{"compound": "CsCuBr3", "space_group": "I4/mmm", "method": "HSE06", "a-axis lattice constant [Å]": 7.606, "unit-cell edge length c [Å]": 11.45, "calculated density [g/cc]": 4.372, "average nearest-neighbor distance [Å]": 2.632, "shortest Br nearest-neighbour distance [Å]": 2.288, "longest Br bond length in the first coordination shell [Å]": 2.353}
{"compound": "MgAl2GeO6", "space_group": "P-3m1", "method": "HSE06+D3", "a-axis lattice constant [Å]": 2.949, "unit-cell edge length c [Å]": 13.98, "calculated density [g/cc]": 3.893, "average nearest-neighbor distance [Å]": 1.818, "shortest Al nearest-neighbour distance [Å]": 1.685, "longest Al bond length in the first coordination shell [Å]": 1.804}
{"compound": "TaCrW2C3", "space_group": "R3m", "system": "at 9 GPa", "method": "r2SCAN", "a-axis lattice constant [Å]": 3.017, "unit-cell edge length c [Å]": 28.42, "calculated density [g/cc]": 14.15, "average nearest-neighbor distance [Å]": 2.075, "shortest C nearest-neighbour distance [Å]": 1.914, "longest C bond length in the first coordination shell [Å]": 2.256}
{"compound": "monoclinic C9H9ClO3", "space_group": "P21", "system": "at 1.5 GPa", "method": "r2SCAN+D3(BJ)", "a-axis lattice constant [Å]": 5.949, "unit cell dimension b [Å]": 6.632, "calculated density [g/cc]": 1.681, "average nearest-neighbor distance [Å]": 1.159, "shortest H nearest-neighbour distance [Å]": 1.014, "longest H bond length in the first coordination shell [Å]": 1.090, "lab value": "C9H9ClO3 (P21): a = 6.377, b = 6.972, c = 10.514 Å (122 K, on the paper's own axes)"}
{"compound": "1T-TiSe2", "method": "r2SCAN+D3(BJ)", "a-axis lattice constant [Å]": 3.537, "unit-cell edge length c [Å]": 6.028, "calculated density [g/cc]": 5.232, "average nearest-neighbor distance [Å]": 2.546, "shortest interatomic distance involving Ti [Å]": 2.546, "lab value": "a = 3.54, c = 5.99 Å (CdI2 type (C6)), density = 5.26 g/cm³ (hexagonal)"}
{"compound": "HPC-Bi2O3", "method": "PBEsol", "a-axis lattice constant [Å]": 7.628, "unit-cell edge length c [Å]": 5.917, "calculated density [g/cc]": 10.38, "average nearest-neighbor distance [Å]": 2.178, "lab value": "Bi2O3 (bismite, P21/c): density = 9 g/cm³"}
{"compound": "U3O8", "space_group": "P-62m", "method": "PBEsol", "a-axis lattice constant [Å]": 6.760, "unit-cell edge length c [Å]": 4.124, "calculated density [g/cc]": 8.566, "average nearest-neighbor distance [Å]": 2.105, "lab value": "U3O8 (orthorhombic, Amm2): density = 8.3 g/cm³ (293 K)"}
{"compound": "hexagonal MnFeGe", "system": "+2% uniaxial strain along [1-100]", "method": "r2SCAN", "a-axis lattice constant [Å]": 4.222, "unit-cell edge length c [Å]": 5.219, "calculated density [g/cc]": 7.745, "average nearest-neighbor distance [Å]": 2.444, "longest Mn bond length in the first coordination shell [Å]": 2.936, "mean lateral strain ε_lat [%]": -1.855, "lab value": "unstrained MnFeGe (MnGeNi type, hexagonal, P63/mmc): a = 4.104, c = 5.223 Å"}
{"compound": "triclinic C6H16Al2Cl4N2", "space_group": "P-1", "system": "+1% uniaxial strain along [010]", "method": "HSE06+D3", "a-axis lattice constant [Å]": 6.758, "unit cell dimension b [Å]": 7.400, "unit-cell edge length c [Å]": 8.089, "calculated density [g/cc]": 1.498, "average nearest-neighbor distance [Å]": 1.310, "shortest Cl nearest-neighbour distance [Å]": 2.113}
{"compound": "hexagonal Al1 Cu2 Ti1", "space_group": "P63/mmc", "system": "-1.5% biaxial strain in the (0001) plane", "method": "r2SCAN", "a-axis lattice constant [Å]": 4.046, "unit-cell edge length c [Å]": 7.665, "calculated density [g/cc]": 6.171, "average nearest-neighbor distance [Å]": 2.476, "shortest Al nearest-neighbour distance [Å]": 2.435, "longest Al bond length in the first coordination shell [Å]": 2.435}
{"compound": "orthorhombic Hf1 Mo2 N2 V1", "space_group": "Amm2", "method": "PBEsol", "a-axis lattice constant [Å]": 2.996, "unit cell dimension b [Å]": 7.048, "unit-cell edge length c [Å]": 7.022, "calculated density [g/cc]": 10.07, "average nearest-neighbor distance [Å]": 2.003}
{"compound": "tetragonal Al1 C1 Fe1 Sc2", "space_group": "P4/mmm", "system": "at 6 GPa", "method": "r2SCAN", "a-axis lattice constant [Å]": 4.470, "unit-cell edge length c [Å]": 3.607, "calculated density [g/cc]": 4.257, "average nearest-neighbor distance [Å]": 2.190, "shortest Fe nearest-neighbour distance [Å]": 1.803, "longest Fe bond length in the first coordination shell [Å]": 1.803}
{"compound": "cubic Ba3 O6 W1", "space_group": "Fm-3m", "system": "at 10 GPa", "method": "HSE06", "a-axis lattice constant [Å]": 8.611, "calculated density [g/cc]": 7.197, "average nearest-neighbor distance [Å]": 2.177, "shortest W nearest-neighbour distance [Å]": 1.893, "longest W bond length in the first coordination shell [Å]": 1.893, "(V − V_0)/V_0 [%]": -7.486}
{"compound": "Mn3N2", "space_group": "I4/mmm", "system": "+1.5% uniaxial strain along [001]", "method": "PBEsol", "remark": "not the ground state", "a-axis lattice constant [Å]": 2.785, "unit-cell edge length c [Å]": 12.04, "calculated density [g/cc]": 6.859, "average nearest-neighbor distance [Å]": 1.919, "shortest Mn nearest-neighbour distance [Å]": 1.877, "longest Mn bond length in the first coordination shell [Å]": 1.990, "lab value": "unstrained Mn3N2 (tetragonal, I4/mmm): a = 2.974, c = 12.126 Å"}
{"compound": "hexagonal Ir6 Ta1 W1", "space_group": "P-6m2", "system": "-1% biaxial strain in the (0001) plane", "method": "r2SCAN", "a-axis lattice constant [Å]": 5.485, "unit-cell edge length c [Å]": 4.452, "calculated density [g/cc]": 21.73, "average nearest-neighbor distance [Å]": 2.716, "shortest Ta nearest-neighbour distance [Å]": 2.742, "longest Ta bond length in the first coordination shell [Å]": 2.748}
{"compound": "rhombohedral Mg4 Te5 Zn1", "space_group": "R-3m", "method": "r2SCAN", "a-axis lattice constant [Å]": 4.173, "unit-cell edge length c [Å]": 51.20, "calculated density [g/cc]": 5.164, "average nearest-neighbor distance [Å]": 2.943}
{"compound": "orthorhombic C4 Cr2 Mo1 Ta1", "space_group": "Pmm2", "method": "r2SCAN", "a-axis lattice constant [Å]": 2.861, "unit cell dimension b [Å]": 5.447, "unit-cell edge length c [Å]": 4.960, "calculated density [g/cc]": 9.213, "average nearest-neighbor distance [Å]": 2.091, "shortest Ta nearest-neighbour distance [Å]": 2.217}
{"compound": "monoclinic H2 K2 Te1", "space_group": "C2/c", "method": "HSE06", "a-axis lattice constant [Å]": 10.20, "unit cell dimension b [Å]": 5.783, "unit-cell edge length c [Å]": 10.07, "calculated density [g/cc]": 2.481, "average nearest-neighbor distance [Å]": 2.349, "conventional unit-cell parameter β [degrees]": 110.6}
{"compound": "orthorhombic Al3 La1 Pd2 Rh1 Y2", "space_group": "Amm2", "system": "+3% uniaxial strain along [001]", "method": "r2SCAN", "a-axis lattice constant [Å]": 3.935, "unit cell dimension b [Å]": 12.54, "unit-cell edge length c [Å]": 7.465, "calculated density [g/cc]": 6.433, "average nearest-neighbor distance [Å]": 2.750, "shortest La nearest-neighbour distance [Å]": 2.963}
{"compound": "orthorhombic Mo2 Pd1 Pt7 W2", "space_group": "Pmm2", "system": "+1.5% biaxial strain in the (001) plane", "method": "r2SCAN", "a-axis lattice constant [Å]": 2.806, "unit cell dimension b [Å]": 4.022, "unit-cell edge length c [Å]": 16.43, "calculated density [g/cc]": 18.19, "average nearest-neighbor distance [Å]": 2.717, "shortest Pt nearest-neighbour distance [Å]": 2.690}
{"compound": "orthorhombic Cu1 O1 Sc3", "space_group": "Cmcm", "method": "r2SCAN", "a-axis lattice constant [Å]": 3.299, "unit cell dimension b [Å]": 11.31, "unit-cell edge length c [Å]": 8.666, "calculated density [g/cc]": 4.405, "average nearest-neighbor distance [Å]": 2.351, "shortest Sc nearest-neighbour distance [Å]": 2.262}
{"compound": "tetragonal Hf4 Mo1 Si3", "space_group": "I4/mcm", "method": "r2SCAN", "a-axis lattice constant [Å]": 10.29, "unit-cell edge length c [Å]": 5.187, "calculated density [g/cc]": 10.81, "average nearest-neighbor distance [Å]": 2.660, "shortest Hf nearest-neighbour distance [Å]": 2.721, "longest Hf bond length in the first coordination shell [Å]": 3.383}
{"compound": "In2SnS", "space_group": "Fdd2", "method": "r2SCAN", "a-axis lattice constant [Å]": 8.817, "unit cell dimension b [Å]": 8.818, "unit-cell edge length c [Å]": 12.79, "calculated density [g/cc]": 5.080, "average nearest-neighbor distance [Å]": 2.695}
{"compound": "La4IrO7", "space_group": "C2/m", "system": "-4.5% uniaxial strain along [010]", "method": "r2SCAN", "a-axis lattice constant [Å]": 13.82, "unit cell dimension b [Å]": 3.770, "unit-cell edge length c [Å]": 9.670, "calculated density [g/cc]": 7.785, "average nearest-neighbor distance [Å]": 2.203, "shortest O nearest-neighbour distance [Å]": 1.885}
{"compound": "tetragonal O1 P1 Ru1 Y1", "space_group": "P4/nmm", "system": "+1% biaxial strain in the (001) plane", "method": "r2SCAN", "a-axis lattice constant [Å]": 4.004, "unit-cell edge length c [Å]": 7.845, "calculated density [g/cc]": 6.256, "average nearest-neighbor distance [Å]": 2.285, "shortest Ru nearest-neighbour distance [Å]": 2.314, "longest Ru bond length in the first coordination shell [Å]": 2.314}
{"compound": "orthorhombic B2 Cr1 V1", "space_group": "Amm2", "system": "+2.25% biaxial strain in the (001) plane", "method": "r2SCAN", "a-axis lattice constant [Å]": 2.993, "unit cell dimension b [Å]": 3.041, "unit-cell edge length c [Å]": 7.821, "calculated density [g/cc]": 5.812, "average nearest-neighbor distance [Å]": 2.014, "shortest Cr nearest-neighbour distance [Å]": 2.227}
{"compound": "tetragonal As1 Cd2 Na2 P1", "space_group": "P-4m2", "method": "r2SCAN", "a-axis lattice constant [Å]": 4.568, "unit-cell edge length c [Å]": 6.455, "calculated density [g/cc]": 4.644, "average nearest-neighbor distance [Å]": 2.784}
{"compound": "rhombohedral F1 Lu1 S1", "space_group": "R-3m", "method": "r2SCAN", "a-axis lattice constant [Å]": 3.913, "unit-cell edge length c [Å]": 24.84, "calculated density [g/cc]": 6.838, "average nearest-neighbor distance [Å]": 2.483, "shortest S nearest-neighbour distance [Å]": 2.678, "longest S bond length in the first coordination shell [Å]": 2.702, "lab value": "a = 3.975, c = 24.629 Å (diffraction); F1 Lu1 S1 (hexagonal β, P63/mmc): density = 6.73 g/cm³ (X-ray density)"}
{"compound": "stibnite Sb2S3", "space_group": "Pnma", "system": "+1.5% biaxial strain in the (100) plane", "method": "r2SCAN+D3(BJ)", "a-axis lattice constant [Å]": 11.30, "unit cell dimension b [Å]": 3.893, "unit-cell edge length c [Å]": 11.32, "calculated density [g/cc]": 4.531, "average nearest-neighbor distance [Å]": 2.502, "shortest S nearest-neighbour distance [Å]": 2.463, "lab value": "Sb2S3 (Pnma): a = 11.284, b = 3.822, c = 11.203 Å (diffraction, on the paper's own axes); unstrained Sb2S3 (Pnma): density = 4.64 g/cm³ (288 to 298 K)"}
{"compound": "tetragonal Br2 Ca3 Fe2 O5", "space_group": "I4/mmm", "system": "-1.5% biaxial strain in the (001) plane", "method": "r2SCAN+D3(BJ)", "a-axis lattice constant [Å]": 3.798, "unit-cell edge length c [Å]": 25.43, "calculated density [g/cc]": 4.271, "average nearest-neighbor distance [Å]": 2.242, "shortest O nearest-neighbour distance [Å]": 1.911, "longest O bond length in the first coordination shell [Å]": 1.915}
{"compound": "ZrCoNiZn", "space_group": "F222", "system": "+3% biaxial strain in the (110) plane", "method": "r2SCAN", "a-axis lattice constant [Å]": 5.935, "unit cell dimension b [Å]": 5.625, "unit-cell edge length c [Å]": 6.759, "calculated density [g/cc]": 8.073, "average nearest-neighbor distance [Å]": 2.652, "shortest Co nearest-neighbour distance [Å]": 2.652}
{"compound": "monoclinic Br4 Hg1 Pb1 Tl2", "space_group": "C2/m", "system": "-0.5% biaxial strain in the (100) plane", "method": "r2SCAN", "a-axis lattice constant [Å]": 13.96, "unit cell dimension b [Å]": 4.508, "unit-cell edge length c [Å]": 9.410, "calculated density [g/cc]": 6.841, "average nearest-neighbor distance [Å]": 3.131, "shortest Hg nearest-neighbour distance [Å]": 3.505}